Simulation summary

HSE06 run on Rb2KTlBr4 [P2/m], on the lattice of Rb2KTlI4 finished: computed energy gap = 4.67 eV
HSE06 run on Ge₂Bi₂Te₅ [R3m, No. 160] finished: computed energy gap = 0.45 eV
TASK run on TeO3 [R-3c], at 8 GPa finished: computed energy gap = 2.72 eV; vs expt.: TeO3 (R-3c) at ambient pressure: band gap 3.1 eV (reanalysis of a published diffuse reflectance spectrum)
HSEsol run on TiCr2 [Fd-3m], +1.5% biaxial strain in the (001) plane finished: computed energy gap = 0.00 eV
TASK run on NaLiCu₂S₂ [Imm2, No. 44] finished: computed energy gap = 1.75 eV
r2SCAN0 run on InAlPSb [Pmm2, No. 25] finished: computed energy gap = 1.72 eV
HSE06 run on K₄H₂ClBr [P2/m, No. 10], pressure: 6 GPa finished: computed energy gap = 5.36 eV
HSE06 run on Cd₂MgSTe₂ [P3m1, No. 156] finished: computed energy gap = 1.32 eV
r2SCAN+D3(BJ) run on Fr2CsBiH2F4 [I4/mmm] finished: computed energy gap = 2.46 eV
HSE06 run on B₄CO₄ [I4̄, No. 82] finished: computed energy gap = 7.04 eV
SG4 run on Fr2RbH3 [I4/mmm], -1% biaxial strain in the (100) plane finished: computed energy gap = 1.94 eV
SCAN+rVV10 run on Cs₃H₂F [Immm, No. 71], under biaxial strain of +1.5% in the (001) plane finished: computed energy gap = 3.09 eV